Simulation summary

LiFePO4 [Pnma] by r2SCAN+U shifted to the HSE06 gap -> long-wavelength limit of the optical refractive index n_∞ 1.71, high-frequency relative permittivity 2.91, optical constant n at 589 nm 1.72, Δn (long-wavelength limit) 0.066, birefringence at a wavelength of 589 nm 0.071, ν_d 55; vs experiment: refractive index = 1.7 (triphylite, at 589 nm, middle principal value), size of the birefringence = 0.007 (triphylite, at 589 nm)
LaScO3 [I4/mcm] by r2SCAN shifted to the HSE06 gap -> long-wavelength limit of the optical refractive index n_∞ 2.10, high-frequency relative permittivity 4.42, optical constant n at 589 nm 2.15, Δn (long-wavelength limit) 0.111, birefringence at a wavelength of 589 nm 0.119, ν_d 35; vs experiment: LaScO3 (Pnma): refractive index = 2.11 (film, ellipsometry at 400 nm)
CsMnF4·2H2O [C2/c] by r2SCAN+U shifted to the HSE06 gap -> long-wavelength limit of the optical refractive index n_∞ 1.48, high-frequency relative permittivity 2.18, optical constant n at 589 nm 1.49, Δn (long-wavelength limit) 0.065, birefringence at a wavelength of 589 nm 0.069, ν_d 62
SrYAgCl6 [P-31c] by r2SCAN+rVV10 shifted to the HSE06 gap -> long-wavelength limit of the optical refractive index n_∞ 1.74, high-frequency relative permittivity 3.03, optical constant n at 589 nm 1.77, Δn (long-wavelength limit) 0.013, birefringence at a wavelength of 589 nm 0.014, ν_d 41
V9Se8 [P1] by r2SCAN shifted to the HSE06 gap -> long-wavelength limit of the optical refractive index n_∞ 3.92, high-frequency relative permittivity 15.4, optical constant n at 589 nm 3.85, Δn (long-wavelength limit) 0.753, birefringence at a wavelength of 589 nm 0.263, energy at which direct absorption first reaches 1 per micrometre 0.96 eV
SrZnNi(PO4)2 [P-1] by r2SCAN+U shifted to the HSE06 gap -> long-wavelength limit of the optical refractive index n_∞ 1.70, high-frequency relative permittivity 2.89, optical constant n at 589 nm 1.72, Δn (long-wavelength limit) 0.035, birefringence at a wavelength of 589 nm 0.037, ν_d 66
K3Ca2PaTe6 [C2/m] by r2SCAN shifted to the HSE06 gap + SOC -> long-wavelength limit of the optical refractive index n_∞ 2.35, high-frequency relative permittivity 5.53, optical constant n at 589 nm 2.65, Δn (long-wavelength limit) 0.109, birefringence at a wavelength of 589 nm 0.212, energy at which direct absorption first reaches 1 per micrometre 2.23 eV
C3H9ClOPdS [P21/c] by r2SCAN+rVV10 shifted to the HSE06 gap -> long-wavelength limit of the optical refractive index n_∞ 1.83, high-frequency relative permittivity 3.34, optical constant n at 589 nm 1.87, Δn (long-wavelength limit) 0.155, birefringence at a wavelength of 589 nm 0.184, ν_d 24
RaZnAsF [P4/nmm] by r2SCAN shifted to the HSE06 gap -> long-wavelength limit of the optical refractive index n_∞ 2.68, high-frequency relative permittivity 7.16, optical constant n at 589 nm 3.00, Δn (long-wavelength limit) 0.295, birefringence at a wavelength of 589 nm 0.494, energy at which direct absorption first reaches 1 per micrometre 2.38 eV
Tl3Mn2Br2Cl5 [I4/mmm] by r2SCAN+U+rVV10 shifted to the HSE06 gap -> long-wavelength limit of the optical refractive index n_∞ 2.03, high-frequency relative permittivity 4.13, optical constant n at 589 nm 2.09, Δn (long-wavelength limit) 0.018, birefringence at a wavelength of 589 nm 0.020, ν_d 23
KC6OF5·2H2O [C2/c] by r2SCAN+rVV10 shifted to the HSE06 gap -> long-wavelength limit of the optical refractive index n_∞ 1.61, high-frequency relative permittivity 2.59, optical constant n at 589 nm 1.64, Δn (long-wavelength limit) 0.300, birefringence at a wavelength of 589 nm 0.335, ν_d 28
Mg2B24C [P-4n2] by r2SCAN shifted to the HSE06 gap -> long-wavelength limit of the optical refractive index n_∞ 2.76, high-frequency relative permittivity 7.64, optical constant n at 589 nm 2.88, Δn (long-wavelength limit) 0.037, birefringence at a wavelength of 589 nm 0.041, ν_d 21